DFT results

compound & space group & case & experimental value & functional & atomic volume [Å³ per atom] \\
\hline
TaZr2TiN4 & Cmmm & - & - & r2SCAN & 11.1 \\
Ba$_{2}$CdH$_{6}$ & Fm$\bar{3}$m, no. 225 & - & - & PET-OMAD-S (machine-learned potential) & 14.4 \\
Al$_{7}$P$_{2}$Bi$_{3}$Sb$_{2}$ & R3m, no. 160 & - & - & LDA & 26.8 \\
Al$_{5}$P$_{4}$As & I$\bar{4}$, no. 82 & - & - & GFN1-xTB (tight binding) & 21.4 \\
GaAlBi$_{2}$ & R3m, no. 160 & - & - & SevenNet-l3i5 (machine-learned potential) & 33.7 \\
wurtzite AlN & P63mc & -2.4% biaxial strain in the (11-20) plane & unstrained AlN (P63mc): volume = 10.43 Å³/atom (diffraction) & PET-OMAD-S (machine-learned potential) & 10.1 \\
Rb$_{2}$CrF$_{5}$ & P4/mmm, no. 123 & +3% (001) biaxial strain & unstrained Rb2CrF5 (Pnma): volume = 16.11 Å³/atom (diffraction) & HSE03 & 20.5 \\
CaPd2Sn & P4/mmm & - & - & PET-OMat-S (machine-learned potential) & 19.7 \\
Sr$_{4}$Ti$_{3}$O$_{10}$ & I4/mmm, no. 139 & +1% (001) biaxial strain & - & PET-OMAD-S (machine-learned potential) & 12.6 \\
Cs4Cu3Ag & Pmm2 & - & - & HISS & 43.6 \\
NaTlTe$_{2}$ & P$\bar{6}$m2, no. 187 & - & - & PET-OMAD-S (machine-learned potential) & 34.2 \\
Li3NbO4 & I4/mmm & -1.5% biaxial strain in the (110) plane & unstrained Li3NbO4 (C2/m): volume = 9.48 Å³/atom (300 K, diffraction) & PBEsol & 8.7 \\
K4H2ClBr & P2/m & at 8 GPa & - & LDA & 19.7 \\
TiAl$_{2}$ & Pmmn, no. 59 & - & TiAl2 (Cmmm): volume = 16.09 Å³/atom (diffraction) & r2SCAN & 16.4 \\
CuGe$_{2}$As$_{3}$ & Cm, no. 8 & - & - & HSE06 & 22.1 \\
Zn$_{3}$CdP$_{8}$ & P1, no. 1 & - & - & SevenNet-0 (machine-learned potential) & 21.1 \\
La3YO & Pm-3m & - & - & SevenNet-l3i5 (machine-learned potential) & 28.2 \\
Fr2HfF6 & P-3m1 & - & - & PET-MAD-S 1.6 (machine-learned potential) & 21.9 \\
NbVMo$_{2}$ & P4/mmm, no. 123 & - & - & r2SCAN & 15.5 \\
Ba2MgIn3 & Cm & at 1.5 GPa & - & HSE12s+SOC & 31.8 \\
LaSc$_{4}$P$_{4}$As & Imm2, no. 44 & - & - & r2SCAN & 21.0 \\
Te4Sb3AsCl4 & Cm & - & - & rVV10 & 31.5 \\
Cs$_{2}$AgBiCl$_{6}$ double perovskite & - & - & volume = 31.43 Å³/atom (293 K, diffraction) & WC & 30.6 \\
KNaGe$_{2}$H$_{6}$ & Pm, no. 6 & - & - & SG4 & 14.5 \\
La3AlO & Pm-3m & - & - & mBEEF & 25.2 \\
TiIrPdCu & F-43m & - & - & optB86b-vdW & 14.0 \\
Ta$_{5}$Pt & C2/m, no. 12 & - & - & r2SCAN & 17.5 \\
NbTi$_{3}$Sb$_{2}$P$_{2}$ & P3m1, no. 156 & uniaxially strained by +3% along [0001] & - & PET-OMat-S (machine-learned potential) & 18.5 \\
V$_{4}$SiTe$_{8}$ & F$\bar{4}$3m, no. 216 & - & - & PBEsol & 23.8 \\
MgPbSSe & P-6m2 & - & - & r2SCAN+rVV10 & 23.2 \\
PbZn$_{3}$Hg$_{2}$S$_{5}$Se & Cm, no. 8 & - & - & PBEsol & 23.2 \\
BeZnCd$_{4}$Te$_{6}$ & Cm, no. 8 & - & - & r2SCAN+SOC & 31.6 \\